AlNi4Zn3 in I4/mmm by r²SCAN → mean atomic volume 11.6 A^3/atom
magnesium cobaltite in Imma by r²SCAN → mean atomic volume 9.7 A^3/atom
Ba6IrO2 in C2/c by r2SCAN+rVV10 → mean atomic volume 42.6 A^3/atom
GeRuS4Sn2 in P1 by r²SCAN → mean atomic volume 21.6 A^3/atom
AlGe3O8 in Cmmm by r2SCAN+rVV10 → mean atomic volume 9.2 A^3/atom
Na4O5W in P-1 by r²SCAN → mean atomic volume 11.8 A^3/atom
Al2CN in P-4m2 by r²SCAN → mean atomic volume 11.3 A^3/atom
KRuO3 in Pm-3m by r²SCAN → mean atomic volume 11.7 A^3/atom
Ba6Na2Pd in Fm-3m by optB86b-vdW → mean atomic volume 51.9 A^3/atom
BHfInIr6 in P4/nmm by r²SCAN → mean atomic volume 14.5 A^3/atom
CsRb2TlNd4Te8 in C2/m by r2SCAN+rVV10 → mean atomic volume 38.8 A^3/atom
AlIrSc in Cmcm by r²SCAN → mean atomic volume 17.2 A^3/atom
CCa2Mg2N4 in P6_3/mmc by HSE06 → mean atomic volume 13.5 A^3/atom
NbO3Ra in P6_3/mmc by r²SCAN → mean atomic volume 18.2 A^3/atom
CaCuZn2 in Cmcm by r²SCAN → mean atomic volume 18.4 A^3/atom
F3MgO3SnV in Pca2_1 by r²SCAN → mean atomic volume 11.2 A^3/atom
CNb2Se2 in P-3m1 by r2SCAN+D4 → mean atomic volume 17.5 A^3/atom
Al3Ti2Zn3 in Pmmm by PBEsol → mean atomic volume 14.7 A^3/atom
LiCaMgAsTe in P3m1 by r²SCAN → mean atomic volume 24.7 A^3/atom
lithium diselenide in R-3m by r2SCAN+D4 → mean atomic volume 22.8 A^3/atom
Al3Co2Mn5V2 in Immm by r²SCAN → mean atomic volume 12.7 A^3/atom
Y2GaAl5 in Cmcm by r²SCAN → mean atomic volume 19.2 A^3/atom
silver in Cmcm by r²SCAN → mean atomic volume 17.5 A^3/atom; vs measured: Ag (Fm-3m): volume 16.87 Å³/atom (diffraction)
BSb3Zr5 in P6_3/mcm by PBEsol → mean atomic volume 19.5 A^3/atom
Pb3Se2S in P63/mmc by r2SCAN+rVV10 → mean atomic volume 28.2 A^3/atom
beryllium hydride in Ibam by HSE06+D3 → mean atomic volume 9.3 A^3/atom
B2Re2Ta3 in Cmmm by r²SCAN → mean atomic volume 13.1 A^3/atom
Pt2Te13 in P2_1/m by r2SCAN+rVV10 → mean atomic volume 32.0 A^3/atom
InHfN2 in R-3m by r²SCAN → mean atomic volume 13.3 A^3/atom
CaMgMn2O4 in Pmn2_1 by r²SCAN → mean atomic volume 13.6 A^3/atom
Ag2Ga2TeS3 in C2 by r²SCAN → mean atomic volume 23.6 A^3/atom
ZrSnO3 in R-3 by r²SCAN → mean atomic volume 18.2 A^3/atom